| Compound | Space group | Case | Functional | Remark | Result | lab value |
|---|---|---|---|---|---|---|
| Mn3Ge | I4/mmm | -0.5% biaxial strain in the (100) plane | GGA-PBEsol | not the ground state | lattice parameter c 6.813 Å; D_calc 8.598 g cm⁻³; mean nearest-neighbor separation 2.495 Å; minimum distance from Mn to its nearest neighbors 2.495 Å; first-shell Mn bond distance (max.) 2.595 Å; strain along the (100) plane normal 0.600 % | unstrained Mn3Ge (tetragonal D0_22 Heusler, I4/mmm): a = 3.816, c = 7.261 Å |
| trigonal GeP | P3̄m1, trigonal | - | r2SCAN+rVV10 | doubtful | lattice parameter c 7.586 Å | - |
| Hf2ScN | P63/mmc | -2.4% uniaxial strain along [11-20] | r²SCAN | - | lattice parameter c 15.72 Å; D_calc 9.904 g cm⁻³; mean nearest-neighbor separation 2.468 Å; minimum distance from Sc to its nearest neighbors 3.151 Å; first-shell Sc bond distance (max.) 3.237 Å; avg. transverse strain ε_T 0.544 % | - |
| rhombohedral ZnAlPS | R3m, rhombohedral | biaxially strained by +1% in the (101̄0) plane | r²SCAN | - | lattice parameter c 18.94 Å; D_calc 3.187 g cm⁻³; mean nearest-neighbor separation 2.331 Å; minimum distance from S to its nearest neighbors 2.317 Å; first-shell S bond distance (max.) 2.394 Å; strain along the (101̄0) plane normal -0.719 % | - |
| trigonal GeZr₂S₃Se₃ | P3m1, trigonal | biaxially strained by -1.5% in the (101̄0) plane | r2SCAN+rVV10 | - | lattice parameter c 17.70 Å; D_calc 4.806 g cm⁻³; mean nearest-neighbor separation 2.554 Å; minimum distance from Se to its nearest neighbors 2.552 Å; first-shell Se bond distance (max.) 2.685 Å; strain along the (101̄0) plane normal 0.545 % | - |
| orthorhombic Ba₂CoO₃ | Immm, orthorhombic | - | r²SCAN | doubtful: two programs disagree under PBEsol | lattice parameter c 12.98 Å | - |
| hexagonal La₂O₃ | - | biaxially strained by +1.6% in the (101̄0) plane | r²SCAN | - | lattice parameter c 6.218 Å; D_calc 6.514 g cm⁻³; mean nearest-neighbor separation 2.422 Å; minimum distance from La to its nearest neighbors 2.364 Å; first-shell La bond distance (max.) 2.786 Å; strain along the (101̄0) plane normal -1.759 % | unstrained La2O3 (P-3m1): density 6500 kg/m³; unstrained La2O3 (hexagonal, P-3m1): a = 3.937, c = 6.13 Å |
| BSi2P | I-42d | -1.2% uniaxial strain along [100] | r²SCAN | - | lattice parameter c 9.885 Å; D_calc 2.698 g cm⁻³; mean nearest-neighbor separation 2.079 Å; minimum distance from Si to its nearest neighbors 2.010 Å; first-shell Si bond distance (max.) 2.011 Å; avg. transverse strain ε_T 0.289 % | - |
| AuCu | R-3m | - | r²SCAN | doubtful: two programs disagree under PBEsol | lattice parameter c 12.60 Å | - |
| tetragonal Ba₂MnZn₂Sb₂O₂ | I4/mmm, tetragonal | - | r²SCAN | doubtful: two programs disagree under PBEsol | lattice parameter c 20.50 Å | - |
| rhombohedral LaNiCuGa | R3m, rhombohedral | -1.5% uniaxial deformation along [11̄00] | r²SCAN | - | lattice parameter c 14.79 Å; D_calc 7.303 g cm⁻³; mean nearest-neighbor separation 2.534 Å; minimum distance from Ga to its nearest neighbors 2.414 Å; first-shell Ga bond distance (max.) 2.514 Å; avg. transverse strain ε_T 0.493 % | - |
| rhombohedral ordered MgS₀.₂Te₀.₈ | R3m, rhombohedral | - | r²SCAN | doubtful: two programs disagree under PBEsol | lattice parameter c 54.81 Å | - |
| tetragonal Pd₅Sn₇ | I4mm, tetragonal | -4.5% uniaxial deformation along [100] | r²SCAN | - | lattice parameter c 6.739 Å; D_calc 9.045 g cm⁻³; mean nearest-neighbor separation 2.661 Å; minimum distance from Pd to its nearest neighbors 2.560 Å; first-shell Pd bond distance (max.) 3.240 Å; avg. transverse strain ε_T 1.781 % | - |
| tetragonal PtNi₄ | I4/m, tetragonal | -1.5% uniaxial deformation along [110] | r²SCAN | - | lattice parameter c 3.627 Å; D_calc 12.36 g cm⁻³; mean nearest-neighbor separation 2.467 Å; minimum distance from Pt to its nearest neighbors 2.526 Å; first-shell Pt bond distance (max.) 2.565 Å; avg. transverse strain ε_T 0.522 % | - |
| tetragonal NbAs | I4₁md, tetragonal | biaxially strained by -1.2% in the (100) plane | r²SCAN | - | lattice parameter c 11.64 Å; D_calc 8.026 g cm⁻³; mean nearest-neighbor separation 2.612 Å; minimum distance from As to its nearest neighbors 2.605 Å; first-shell As bond distance (max.) 2.622 Å; strain along the (100) plane normal 1.082 % | unstrained NbAs (I41md): a = 3.449, c = 11.665 Å; unstrained NbAs (tetragonal, I41md): density 7.93 g/cm³ |
| tetragonal YbNi₂Si₂ | I4/mmm, tetragonal | biaxially strained by +0.75% in the (100) plane | r²SCAN | - | lattice parameter c 9.628 Å; D_calc 7.781 g cm⁻³; mean nearest-neighbor separation 2.430 Å; minimum distance from Yb to its nearest neighbors 3.033 Å; first-shell Yb bond distance (max.) 3.119 Å; strain along the (100) plane normal -0.597 % | - |
| RbNa2CuO2 | I4/mmm | - | GGA-PBEsol | doubtful | lattice parameter c 9.484 Å | - |
| MgCd4O5 | I4/m | -2% biaxial strain in the (100) plane | HSE | - | lattice parameter c 4.528 Å; D_calc 7.579 g cm⁻³; mean nearest-neighbor separation 2.204 Å; minimum distance from O to its nearest neighbors 2.127 Å; first-shell O bond distance (max.) 2.546 Å; strain along the (100) plane normal 2.247 % | - |
| Hf2Si3C4Ge | R3m | at 6 GPa | r²SCAN | doubtful: two programs disagree under PBEsol | lattice parameter c 42.17 Å | - |
| rhombohedral CrF₆ | R3̄, rhombohedral | at 4 GPa | r2SCAN+rVV10 | doubtful | lattice parameter c 12.46 Å; volume change -12.53 % | - |
| HgHBr | P1 | - | GGA-PBEsol | doubtful | lattice parameter c 11.89 Å | - |
| stannite-type Cu₂ZnSnS₄ | - | +2.25% uniaxial deformation along [100] | r²SCAN | - | lattice parameter c 10.77 Å; D_calc 4.581 g cm⁻³; mean nearest-neighbor separation 2.324 Å; minimum distance from S to its nearest neighbors 2.299 Å; first-shell S bond distance (max.) 2.444 Å; avg. transverse strain ε_T -0.864 % | unstrained Cu2ZnSnS4 (I-42m): a = 5.434, c = 10.856 Å (single crystal, single-crystal diffraction); unstrained Cu2ZnSnS4 (kesterite, I-42m): density 4.567 g/cm³ (powder, X-ray density, X-ray diffraction) |
| tetragonal PbTiO₃ | - | - | r²SCAN | doubtful: two programs disagree under PBEsol | lattice parameter c 4.356 Å | a = 3.902, c = 4.147 Å (tetragonal) |
| rhombohedral ordered Hg₀.₂Zn₀.₈S₀.₂Se₀.₈ | R3m, rhombohedral | biaxially strained by +1% in the (101̄0) plane | HSE | - | lattice parameter c 50.49 Å; D_calc 5.620 g cm⁻³; mean nearest-neighbor separation 2.462 Å; minimum distance from Se to its nearest neighbors 2.472 Å; first-shell Se bond distance (max.) 2.642 Å; strain along the (101̄0) plane normal -0.858 % | - |